DFT results

Si3Ge5 (Pmm2) was studied in PET-OMat-S (machine-learned potential), where its formation energy from the elements equals 0.02 eV atom⁻¹.

B₂CoNi (P4/mmm) was studied in PET-OMat-S (machine-learned potential) (remark: without LO-TO splitting), where its maximum zone-center phonon frequency (no LO-TO splitting) equals 404 cm-1.

AsGaInN (R3m) was studied in HSE03, where its calculated band-gap energy equals 0.00 eV.

Within PW91, AlB₂P₃ (P3m1) (remark: doubtful: the gap is so narrow that the bands may be inverted) is found to have an electron band mass of 0.38 m_e.

In the lab, unstrained MgSiO3 (P21/c) shows a volume of 10.61 Å³/atom (diffraction). clinoenstatite (MgSiO3) (P21/c) (+2.4% uniaxial strain along [100]) was studied in GGA-PBEsol, where its cell volume per atom equals 10.5 Å^3/atom.

Hf₂NbTe₈Zr (P3̄m1) was studied in r²SCAN (remark: doubtful: it includes the strain energy of another functional's geometry), where its formation energy from the elements equals -0.82 eV atom⁻¹.

Within r²SCAN+D4, hexagonal La₂O₃ ((101̄0)-plane biaxial strain: -0.75%) is found to have an electron band mass of 1.27 m_e.

Within GGA-PBE, Pb2SeTe (P3m1) is found to have a lowest zone-center optical phonon frequency (negative if imaginary) of 29.57 cm-1.

HfZr (P6̄m2) ((0001)-plane biaxial strain: +2%) was studied in PET-MAD-S 1.6 (machine-learned potential), where its lowest zone-center optical phonon frequency (negative if imaginary) equals 92.75 cm-1.

Within SCAN, S₂Se₂SnW (P6̄m2) is found to have a calculated band-gap energy of 0.00 eV.

As₂ScV (R3̄m) ((0001)-plane biaxial strain: +0.8%) was studied in GGA-PBEsol, where its average DOS within approximately ±0.2 eV of the Fermi level equals 0.956 states/eV per atom, its mean Fermi speed equals 2.095 10⁵ m/s, its DOS spin polarization near EF equals 73.54 %, its maximum atom-resolved spin moment equals 1.593 μB, its elastic strain energy equals 1.002 meV per atom and its average in-plane stress (σxx + σyy)/2 (tensile > 0) equals 1.246 GPa.

Within SevenNet-0 (machine-learned potential), Mg₂O₆SiZr (R3) (remark: without LO-TO splitting) is found to have a maximum zone-center phonon frequency (no LO-TO splitting) of 681 cm-1.

Within SevenNet-l3i5 (machine-learned potential), CuGaOS (P3m1) is found to have a G_VRH of 17.78 GPa, a VRH Young's modulus of 49.22 GPa, a C11 of 81.50 GPa, a C12 of 57.76 GPa, a C13 of 60.53 GPa and a C33 of 140.9 GPa.

Li₂NbO₆Ta (R3̄) (uniaxially strained by +1.5% along [11̄00], zero transverse strain) was studied in GGA-PBE (remark: doubtful), where its electron band mass equals 0.62 m_e.

Within PET-OMAD-S (machine-learned potential), AsIn₂P (P4̄m2) ((001)-plane biaxial strain: +2%) is found to have a cell volume per atom of 27.2 Å^3/atom.

BaHf₂O₆Pb (Amm2) was studied in GGA-PBEsol (remark: doubtful), where its formation energy from the elements equals -3.09 eV atom⁻¹.

O₆RuSr₂Zr (I4/m) was studied in MS2 (remark: doubtful: it includes the strain energy of another functional's geometry), where its formation energy from the elements equals -2.75 eV atom⁻¹.

Measurements on unstrained OSn (litharge type (B10), P4/nmm) find a = 3.793 Å. Measurements on unstrained OSn (tetragonal, P4/nmm) find a density of 6.446 g/cm³ (273 K). Within PBE+D3(BJ), tetragonal OSn ((001)-plane biaxial strain: +2.4%) is found to have a lattice parameter a of 3.930 Å, a length of lattice vector c of 4.663 Å, a density ρ of 6.211 g/cm³, a mean NN distance of 2.267 Å, a min. O–1NN distance of 2.267 Å and a d_max from O to its first coordination shell of 2.267 Å.

Al₂C₂Hf₃Ti (P3̄m1) (P3̄m1 chemical order, 17% hetero-pairs) was studied in PET-MAD-S 1.6 (machine-learned potential), where its bulk modulus B0 equals 133 GPa.

TiTaSi2 (P-6m2) was studied in GGA-PBEsol, where its bulk modulus B0 equals 170 GPa.

Within PBE+D3(BJ), O₂SnZn (P4mm) (remark: doubtful: the cell is unstable against strain in DFT) is found to have a C11 of 90.57 GPa, a C12 of 83.90 GPa, a C13 of 9.72 GPa, a C33 of 20.61 GPa and a C44 of -5.15 GPa.

Within GGA-PBEsol, ZrNbW2N4 (Pmm2) is found to have an average DOS within approximately ±0.2 eV of the Fermi level of 0.261 states/eV per atom.

Within r²SCAN+D3(BJ), B₃GaN₂P₂ (Imm2) is found to have a calculated band-gap energy of 1.56 eV.

Within PBE+D3(BJ), N₂PbZr (P3m1) (remark: doubtful) is found to have a low-frequency dielectric constant of 12.9.

Within rVV10, molybdomenite (O₃PbSe) ((001)-plane biaxial strain: +1.6%) is found to have a lowest zone-center optical phonon frequency (negative if imaginary) of 48.61 cm-1.

A sheet of WHfTe4 (on the lattice of WMoTe4) was studied in DFT-LDA, where its average DOS within approximately ±0.2 eV of the Fermi level equals 0.702 states/eV per atom.

Experimentally, CdO4Zn3 (alloy, P63mc) has a band gap of 2.46 eV (film, near-band-edge luminescence). Within GGA-PBE, CdO₄Zn₃ (Cm) is found to have a calculated min. direct gap of 0.358 eV.

A two-dimensional (2D) nanosheet of MoSe₂ was studied in r²SCAN, where its electron affinity (EA) equals 4.05 eV.

Within GGA-PBEsol, Al₃Cu (P6₃/mmc) (remark: doubtful) is found to have an average DOS within approximately ±0.2 eV of the Fermi level of 0.390 states/eV per atom.

ZrPtS4 (P2/m) (-0.75% biaxial strain in the (100) plane) was studied in r²SCAN, where its orientationally averaged effective hole mass (harmonic average) equals 0.636 m_e.

A two-dimensional (2D) nanosheet of BiSbSe₂Te was studied in GGA-PBEsol, where its lattice parameter a equals 4.135 Å, its mean NN distance equals 2.885 Å, its height difference Δz between the highest and lowest atoms equals 7.186 Å, its min. Te–1NN distance equals 3.127 Å and its d_max from Te to its first coordination shell equals 3.212 Å.

PdIr (R-3m) (+2.4% biaxial strain in the (0001) plane, other dimensions held) was studied in GGA-PBE, where its calculated band-gap energy equals 0.00 eV.